DFT results

When Ti3Ni4P4 in Pm is calculated with r2SCAN, the mean atomic volume is 13.1 Å3/atom.
When TlHgTaS4 (thallium mercury tantalum sulfide) in I-4, no. 82 is calculated with PBE, the mean atomic volume is 29.9 Å3/atom.
When brucite MDH in P-3m1, no. 164 is calculated with rev-vdW-DF2, the mean atomic volume is 8.1 Å3/atom. As measured, it has a volume of 8.20 Å³/atom (diffraction).
When LaZnSb2 (lanthanum zinc antimonide) in P4/nmm, no. 129 is calculated with r2SCAN, the mean atomic volume is 26.6 Å3/atom.
We ran r²SCAN+rVV10 on BF4Ga in I-42m, no. 121 and found that its mean atomic volume is 14.8 Å3/atom.
When Li2PdAu in I4/mmm is calculated with r2SCAN, the mean atomic volume is 14.1 Å3/atom.
We ran r²SCAN+rVV10 on LiYCl4 in P2/c and found that its mean atomic volume is 21.6 Å3/atom.
We ran r²SCAN+rVV10 on thallous triiodide (TlI3) in C2/m, no. 12 and found that its mean atomic volume is 41.8 Å3/atom.
When Sc2Pt in Pnma is calculated with r2SCAN, the mean atomic volume is 20.4 Å3/atom. Experiment gives it a volume of 20.24 Å³/atom (diffraction).
We ran r²SCAN+rVV10 on Mg5Sb2Br4 in C2 and found that its mean atomic volume is 32.1 Å3/atom.
We ran r²SCAN+D4 on Sb2OS2 in P21/m and found that its mean atomic volume is 21.3 Å3/atom. Measurements on Sb2OS2 (P-1) find a volume of 22.01 Å³/atom (diffraction).
We ran optB86b-vdW on Bi2OS2 in P4/nmm, no. 129 and found that its mean atomic volume is 21.9 Å3/atom.